Calculated properties

MgZnCd2S3Se (space group Cm, No. 8) was studied in vdW-DF-C09, where its atomic volume equals 23.6 Å^3/atom. Within AM05, cubic zinc dioxide ((001) plane strained biaxially by -1.5%) is found to have an atomic volume of 9.5 Å^3/atom. Ti2Ir2RhPt3 (space group Fmmm, No. 69) was studied in hybrid DFT (HSE06), where its atomic volume equals 14.4 Å^3/atom. Within DFT (PBEsol), Sn5GeSi3C3 (space group Cm, No. 8) ((010) plane strained biaxially by +1%) is found to have an atomic volume of 20.6 Å^3/atom. CaO3 (space group Aea2, No. 41) ((001) plane strained biaxially by +0.5%) was studied in SevenNet-0 (machine-learned potential), where its atomic volume equals 12.9 Å^3/atom. Within rev-vdW-DF2, ZnIr2Ga (space group Fm-3m, No. 225) is found to have an atomic volume of 13.9 Å^3/atom. Within optPBE-vdW, iron cyanamide (space group P-6m2, No. 187) is found to have an atomic volume of 10.4 Å^3/atom. Experiment gives FeCN2 (P63/mmc) a volume of 10.87 Å³/atom (293 K, diffraction). In4GaN5 (space group Imm2, No. 44) was studied in PET-OMat-S (machine-learned potential), where its atomic volume equals 15.2 Å^3/atom. CsCdBi (space group P4/nmm, No. 129) was studied in SevenNet-0 (machine-learned potential) (remark: doubtful: it relaxed to a cell whose proportions differ from the given one's by over 8%), where its atomic volume equals 42.1 Å^3/atom. Ba2Ca4P2SbAs (space group I4mm, No. 107) was studied in DFT (LDA), where its atomic volume equals 34.9 Å^3/atom. CoNi3 (space group R-3m, No. 166) ((0001) plane strained biaxially by +1.6%) was studied in MACE-MPA-0 (machine-learned potential), where its atomic volume equals 11.2 Å^3/atom. Within r2SCAN+D3(BJ)-ATM, HfSn3O8 (space group C222) is found to have an atomic volume of 13.7 Å^3/atom.